V3GaC2 (P63/mmc) by DFT-HSE06 → density of states within about 0.4 eV of the Fermi energy 0.342 states/eV per atom
Ga4Al2P3As3 (Pm), +1.2% uniaxial strain along [100] by PBEsol+D3(BJ) → conduction-band effective mass 0.20 mₑ
RaTiSeO6 (P312), at 6 GPa by DFT-r2SCAN → computed electronic band gap 2.18 eV
CaTiN₂O₈ (P-3) by MACE-MPA-0 (machine-learned potential) → bulk modulus B0 72 GPa
Al₄PAsSb₂ (I-42m) by SCAN → conduction-band effective mass 0.32 mₑ
chalcopyrite CdSnAs₂, (001)-plane biaxial strain: -1.5% by DFT-HSE06 → computed Eg^dir 0.358 eV, elastic strain energy 3.631 meV per atom, average in-plane stress (σxx + σyy)/2 (tensile > 0) -1.329 GPa; vs observed: unstrained CdSnAs2 (chalcopyrite, I-42d): band gap = 0.26 eV
Tl₂MnSiTe₄ (I-42m) by MS-B86bl (remark: doubtful: it includes the strain energy of another functional's geometry) → formation enthalpy -0.26 eV atom⁻¹
HfTiGe2O8 (I-4), +0.8% biaxial strain in the (001) plane by DFT-HSE06 → computed Eg^dir 4.259 eV, median ħω of optical transitions 9.501 eV
MgPtNiIn (F-43m) by DFT-r2SCAN → ρ 10.43 g/cc, mean NN distance 2.729 Å, lattice constant a 6.301 Å, ⟨d⟩ from the Pt site to its 8 NNs 2.729 Å
monoclinic ZrO₂ (P2₁/c), -4.5% axial strain along [001] at fixed cross-section by DFT-r2SCAN → computed Eg^dir 4.484 eV; vs observed: unstrained ZrO2 (monoclinic, P21/c): smallest direct gap = 5.3 eV (electron energy loss spectroscopy)
Cs₄Tl₄Te₄SeS (P-1), (001)-plane biaxial strain: -1.5% by DFT-r2SCAN → atomic volume 42.6 Å3/atom
Hf₂Ti₄NiSb (Pm) by HSE12s → atomic volume 17.6 Å3/atom
C₆H₂Br₂N₂O (P2₁2₁2₁) by r2SCAN+rVV10 (remark: doubtful: it includes the strain energy of another functional's geometry) → formation enthalpy 0.09 eV atom⁻¹
cubic perovskite AgNiF₃ by DFT-HSE06 → formation enthalpy -1.91 eV atom⁻¹
Ca2CrSbO6 (C2/m), spins parallel by WC → magnetic moment 0.30 μ_B/atom; vs observed: Ca2CrSbO6 (P21/c): saturation moment per atom = 0.236 μB (powder, 5 K, magnetometry)
Hf₄TiC₅ (R-3m) by DFT-r2SCAN (remark: doubtful) → formation enthalpy -1.09 eV atom⁻¹
PbCd4Te5 (R3m) by SevenNet-l3i5+D3(BJ) (machine-learned potential) → atomic volume 36.8 Å3/atom
Zn₄SeTe₂S (Cm), uniaxial strain ε = +0.8% along [001] by DFT-PBEsol → conduction-band effective mass 0.11 mₑ
HfCo5 (F-43m) by optB86b-vdW → atomic volume 12.2 Å3/atom
ZrTiNi₂Si₂ (R3m), with the lattice vectors of ZrTiPt₂Si₂ by LDA (VWN) → computed electronic band gap 0.63 eV
NaP₃O₈ (C2/m), uniaxial strain ε = -3% along [001] by DFT-HSE06 → computed Eg^dir 6.924 eV
Hf₂TiSiO₈ (Cmm2) by GLLB-SC → direction-averaged hole mass mh (harmonic mean) 2.901 mₑ
NiPtBi₃ (P2₁/m), uniaxial strain ε = +0.75% along [001] by DFT-HSE06 → density of states within about 0.2 eV of the Fermi energy 0.409 states/eV per atom, elastic strain energy 0.020 meV per atom, applied uniaxial stress (σ > 0 for tension) 0.300 GPa
cubic CaSiO3 perovskite (Pm-3m), -3% uniaxial strain along [001] by TASK (remark: doubtful) → direction-averaged hole mass mh (harmonic mean) 0.907 mₑ
TiRe₃S₄Se₄ (P3m1) by optB88-vdW → density of states within about 0.4 eV of the Fermi energy 0.778 states/eV per atom
Ca2VO4 (I4/mmm) by MVS → magnetic moment 0.14 μ_B/atom
2H-GeC, (0001)-plane biaxial strain: -1.5% by LDA (VWN) → computed electronic band gap 2.26 eV
Hg₈Ge (I4/mmm) by DFT-PBEsol → formation enthalpy 0.08 eV atom⁻¹
Cs2RbLaF6 (Fm-3m) by SOGGA → computed electronic band gap 5.70 eV
C6H2Cl2O4 (P21/c), at 6 GPa by TASK → direction-averaged hole mass mh (harmonic mean) 2.115 mₑ
LaAg₃O₄ (Pm-3n), with the lattice vectors of LaCu₃O₄ by DFT-r2SCAN → density of states within about 0.4 eV of the Fermi energy 0.290 states/eV per atom
Li₂TeBr₆ (R-3) by rev-vdW-DF2 → conduction-band effective mass 1.06 mₑ